Calculations on MgPbF6 (space group R-3, No. 148) with HSE06 (remark: without LO-TO splitting) yield a top zone-centre optical mode of 596 1/cm.
Calculations on MgWRh2 (space group P4/mmm) with HSE06 (remark: without LO-TO splitting) yield a top zone-centre optical mode of 292 1/cm.
Calculations on TaRuAs (space group F-43m, No. 216) with PET-MAD-S 1.6+D3(BJ) (machine-learned potential) (remark: without LO-TO splitting) yield a top zone-centre optical mode of 253 1/cm.
Calculations on ZrN (zirconium nitride) (space group P-62m, No. 189) with HSE06 (remark: without LO-TO splitting) yield a top zone-centre optical mode of 711 1/cm.
Calculations on L21 TiPd2In with HISS (remark: without LO-TO splitting) yield a top zone-centre optical mode of 199 1/cm.
Calculations on ordered Mg0.25Cd0.75S0.25Te0.75 (space group Pm, No. 6) with PBEsol (remark: without LO-TO splitting) yield a top zone-centre optical mode of 309 1/cm.
Calculations on Ag7Sn (space group Fm-3m, No. 225) with SevenNet-0 (machine-learned potential) (remark: without LO-TO splitting) yield a top zone-centre optical mode of 147 1/cm.
Calculations on SiO2 (silica) (space group I4/m, No. 87) with SevenNet-0+D3(BJ) (machine-learned potential) (remark: without LO-TO splitting) yield a top zone-centre optical mode of 901 1/cm. In experiments on SiO2 (rutile (stishovite), P42/mnm), the highest zone-centre phonon is 967 cm⁻¹ (Raman scattering).
Calculations on NaMgHgSb (space group F-43m, No. 216) with PBEsol (remark: without LO-TO splitting) yield a top zone-centre optical mode of 181 1/cm.
Calculations on Zn2Sn2As3Sb (space group C2) with SG4 (remark: without LO-TO splitting) yield a top zone-centre optical mode of 238 1/cm.
Calculations on ordered WS1.25Se0.75 (space group P3m1, No. 156) with GFN1-xTB (tight binding) (remark: doubtful: it relaxed to a cell whose proportions differ from the given one's by over 8%; without LO-TO splitting) yield a top zone-centre optical mode of 444 1/cm.
With r2SCAN, we obtain for K3ZnF6 (space group P-1) (-1.5% biaxial strain in the (001) plane) (remark: without LO-TO splitting) a top zone-centre optical mode of 460 1/cm.
Calculations on Mg3Rh2PdIn3 (space group P-62m) with PET-OMat-S (machine-learned potential) (remark: without LO-TO splitting) yield a top zone-centre optical mode of 285 1/cm.
Calculations on Ca6SiGeO2 (space group Imm2) (at 2 GPa) with LDA (remark: without LO-TO splitting) yield a top zone-centre optical mode of 423 1/cm.
With r2SCAN, we obtain for ordered Al2CS0.5Se0.5 (space group I-4, No. 82) (shear strain of +1.8% between the [100] and [001] directions) (remark: without LO-TO splitting) a top zone-centre optical mode of 761 1/cm.
With r2SCAN, we obtain for In3SbP2As2 (space group Amm2, No. 38) (constrained to the In3GaP2As2 lattice) (remark: without LO-TO splitting) a top zone-centre optical mode of 340 1/cm.